Calculated properties

r2SCAN meta-GGA gives the (001) surface of Cu2AuGa8 (P4/mmm) a surface energy per unit area of 0.8 J/m². r²SCAN+rVV10 predicts that the (100) face of orthorhombic SnCdRbCsTe4 (I222, #23) has a surface energy per unit area of 0.3 J/m². r2SCAN meta-GGA predicts that the (001) surface of KBe4As3 (P4/mmm) has an ionisation energy of 1.3 eV. derived from first-order quasi-harmonic phonons in HSE06 (with r²SCAN's k-mesh correction) predicts that tetragonal YLa2Si6N11 (P4bm, #100) has a thermoelastic relaxation strength ΔTE (HSE06, T = 300 K) of 2.18 parts per thousand. r2SCAN meta-GGA predicts that orthorhombic lanthanum titanium oxynitride (LaTiO2N) (Ima2, #46) has a calculated bandgap energy of 1.9 eV. r2SCAN meta-GGA gives the (100) face of cubic uranium dodecaboride (UB12) (Fm-3m, #225) a surface energy per unit area of 3.1 J/m². r2SCAN meta-GGA predicts that cubic Re6Sr4O19 (Pn-3, #201) has a mass per unit volume of 7.47 g/cc, a decomposition energy (negative if stable) of 51 meV per atom, an atomisation energy per atom of 5.85 eV atom⁻¹ and a total DOS at the Fermi energy of 0.26 per eV per atom. r2SCAN meta-GGA predicts that rhombohedral GaIr3YCa (R3m, #160) has a mass per unit volume of 12.07 g/cc, a decomposition energy (negative if stable) of 23 meV per atom, an atomisation energy per atom of 5.81 eV atom⁻¹ and a total DOS at the Fermi energy of 0.68 per eV per atom. r²SCAN+rVV10 gives monoclinic Po2Te3 (C2/m, #12) a bulk modulus of 48 GPa. r2SCAN meta-GGA gives rhombohedral Nb7TaLi8O24 (R3, #146) a formation energy of -2.8 eV atom⁻¹. HSE06 hybrid DFT gives defect chalcopyrite manganese thiogallate a calculated bandgap energy of 3.5 eV. Experiment gives MnGa2S4 (I-4) a band gap of 3.75 eV (single crystal, along c, spectroscopic ellipsometry). r2SCAN meta-GGA gives tetragonal ReTiSrNaO6 (P4mm, #99) a formation energy of -2.6 eV atom⁻¹. HSE06 hybrid DFT gives rhombohedral MnMgO3 (R-3, #148) (temperature: 300, grain: 20) (remark: without scattering by spins) a κph at room temperature along the most thermally conductive direction, from the BTE at the HSE06 level of 22.96 W/(m K), an orientation-averaged phonon thermal conductivity at room temperature excluding phonon-isotope scattering (BTE with the HSE06 hybrid functional) of 21.12 W/(m K), an a-axis lattice thermal conductivity at room temperature (BTE, HSE06) of 22.96 W/(m K), a lattice thermal conductivity along the b axis at room temperature from the Boltzmann transport equation with HSE06 of 22.96 W/(m K) and a κL,c (300 K, BTE, HSE06) of 16.63 W/(m K). r2SCAN meta-GGA gives cubic MnMg6S8 (Fm-3m, #225) a mass per unit volume of 2.76 g/cc, a decomposition energy (negative if stable) of 14 meV per atom and an atomisation energy per atom of 3.96 eV atom⁻¹. r2SCAN meta-GGA predicts that hexagonal samarium nitride (SmN) (P63mc, #186) has a formation energy of -1.7 eV atom⁻¹. Experimentally, SmN (rock salt, Fm-3m) has a formation enthalpy of -330 kJ/mol. AMSET (on HSE06's bands) gives Ba6Mg12Bi11Sb (P31m) (wavelength: 980, thickness: 1000, diameter: 20, bias: 1, gap: HSE06, bands: hse06) a photodiode electron mobility μn of 162.6 cm²/Vs and a mobility μp of holes in the photodiode material of 162.5 cm²/Vs. r2SCAN meta-GGA predicts that tetragonal Nb2Si3As (P4mm, #99) has a mass per unit volume of 6.03 g/cc, a decomposition energy (negative if stable) of 58 meV per atom, an atomisation energy per atom of 5.48 eV atom⁻¹ and a total DOS at the Fermi energy of 0.24 per eV per atom. r²SCAN+D4 gives the (01-13) surface of ScAl2C2 (P-3m1) a surface energy per unit area of 1.4 J/m². AMSET without the carriers' screening of phonons (r²SCAN's bands fitted to HSE06's, with spin-orbit coupling) predicts that tetragonal zinc diarsenide (ZnAs2) (P41212, #92) (temperature: 600, bands: hse06, carriers: electrons, doping: 19) has an n-type carrier mobility at 600 K computed with AMSET of 74 cm²/Vs, an electron mobility μe at 600 K along the second-highest-mobility axis (AMSET) of 96 cm²/Vs, a POP share of the total electron scattering rate at 600 K (pure crystal) of 89 %, a polar optical phonon scattering rate of electrons in the pure crystal at 600 K of 26.8 per ps, a μe (n = 10¹⁹ cm⁻³, 600 K, AMSET) of 43 cm²/Vs and an AMSET n-type conductivity at 600 K for n = 10¹⁹ cm⁻³ of 69 S/cm. HSE06 hybrid DFT gives LiBaSb (P63/mmc) a calculated smallest direct gap of 1.45 eV. DFT (PBEsol) gives rock-salt ZrN (Fm-3m) an electrical resistivity at 300 K of 11 μΩ·cm. In experiments on it, the resistivity is 21 μΩ cm (fcc). HSE06 hybrid DFT predicts that hexagonal Nb7Li3O19 (P63, #173) has a formation energy of -2.6 eV atom⁻¹. r2SCAN meta-GGA predicts that monoclinic Cu5S2Cl3 (Cm, #8) has an atomic volume of 19 A^3/atom. HSE06 hybrid DFT predicts that SnGeTe2 (P21/m) has a calculated smallest direct gap of 0.77 eV.